CsHS (space group P21/m), +0.5% biaxial strain in the (010) plane by PET-OMAD-S (machine-learned potential) → atomic volume 30 Å³/atom
CrSn4 (space group Im-3m) by GAM → atomic volume 28 Å³/atom
hexagonal Bi1 S2 Ti1 (space group P-6m2) by rSCAN → atomic volume 22 Å³/atom
rhombohedral Al3 In1 Sb4 (space group R3m) by GGA-PBEsol → atomic volume 30 Å³/atom
tetragonal Al2 La1 Mg1 (space group P4/mmm) by GGA-PBEsol → atomic volume 23 Å³/atom
tetragonal V1 W2 (space group I4/mmm) by r2SCAN meta-GGA → atomic volume 15 Å³/atom
monoclinic Cs2 In1 Sc1 Te4 (space group C2) by r2SCAN meta-GGA → atomic volume 45 Å³/atom
rhombohedral Ga2 In3 P4 Sb1 (space group R3m), ε_biax = +1.6% in the (0001) plane by PET-OMAD-S (machine-learned potential) → atomic volume 25 Å³/atom
HP-clinoenstatite MgSiO3, P = 4 GPa by PET-MAD-S 1.6 (machine-learned potential) → atomic volume 10 Å³/atom [measured: MgSiO3 (Pbca) at ambient pressure: volume 10.39 Å³/atom (diffraction)]
cubic Al1 O6 Ru1 Sr2 (space group Fm-3m) by HSE12s (remark: not the ground state) → atomic volume 11 Å³/atom
tetragonal Cd1 Pb6 Se7 (space group I4/mmm) by GGA-PBEsol → atomic volume 28 Å³/atom
rhombohedral Ba1 Sr1 Te2 (space group R-3m) by GGA-PBEsol → atomic volume 39 Å³/atom
tetragonal Hf1 Mo1 Ta2 (space group P4/mmm) by r2SCAN meta-GGA → atomic volume 18 Å³/atom
CdHg4Se3Te2 (space group Imm2), -0.8% biaxial strain in the (001) plane by PET-OMat-S (machine-learned potential) → atomic volume 33 Å³/atom
orthorhombic S1 Se1 Si1 (space group Ima2), ε_biax = -1% in the (010) plane by rVV10 (remark: doubtful: it relaxed to a cell whose proportions differ from the given one's by over 8%) → atomic volume 26 Å³/atom
trigonal Cd1 Se6 Zn5 (space group P3m1) by GGA-PBEsol → atomic volume 23 Å³/atom
β-BeO, -1% axial strain in the [110] direction by r2SCAN meta-GGA → atomic volume 7 Å³/atom [measured: unstrained BeO (P42/mnm): volume 6.97 Å³/atom (diffraction)]
GaSnSb (space group P-3m1), -1.5% uniaxial strain along [1-100] by MACE-MPA-0 (machine-learned potential) → atomic volume 32 Å³/atom
monoclinic Al2 O4 Sr1 (space group P2_1/m) by AM05 → atomic volume 11 Å³/atom [measured: Al2 O4 Sr1 (P21): volume 13.71 Å³/atom (diffraction)]
tetragonal Au1 Zn1 Zr1 (space group I4mm) by GGA-PBEsol → atomic volume 17 Å³/atom
WMo2STe3Se2 (space group Cm), -3% biaxial strain in the (001) plane by r²SCAN+rVV10 → atomic volume 22 Å³/atom
trigonal C5 Si2 Ta1 W2 (space group P3m1) by GGA-PBEsol → atomic volume 12 Å³/atom
tetragonal P1 Sn1 Sr1 (space group P4/nmm) by optB88-vdW → atomic volume 29 Å³/atom
tetragonal Au1 Pt5 (space group P4/mmm), ε_biax = -2.4% in the (001) plane by HSE12 → atomic volume 15 Å³/atom
tetragonal Bi1 Ge2 Sr1 (space group P4/mmm) by vdW-DF3-opt1 → atomic volume 25 Å³/atom
tetragonal Pd2 Ta1 Zn1 (space group P4/mmm) by WC → atomic volume 15 Å³/atom
tetragonal Cu1 Rb1 Se1 (space group I4/mmm) by MACE-MPA-0 (machine-learned potential) → atomic volume 37 Å³/atom
tetragonal Cs1 I2 Li1 (space group P4/nmm), -3% axial strain in the [001] direction by GGA-PBEsol → atomic volume 39 Å³/atom
tetragonal B1 Cu1 O2 (space group I-42d) by DFT-LDA → atomic volume 8 Å³/atom
orthorhombic Nb1 Pt1 (space group Pmma) by SG4 → atomic volume 16 Å³/atom
trigonal S7 Se1 Ti2 W2 (space group P3m1), ε_biax = +1.5% in the (0001) plane by rVV10 → atomic volume 20 Å³/atom
orthorhombic Mo1 Rh1 Ru1 W1 (space group Pmmm) by MACE-MPA-0 (machine-learned potential) → atomic volume 15 Å³/atom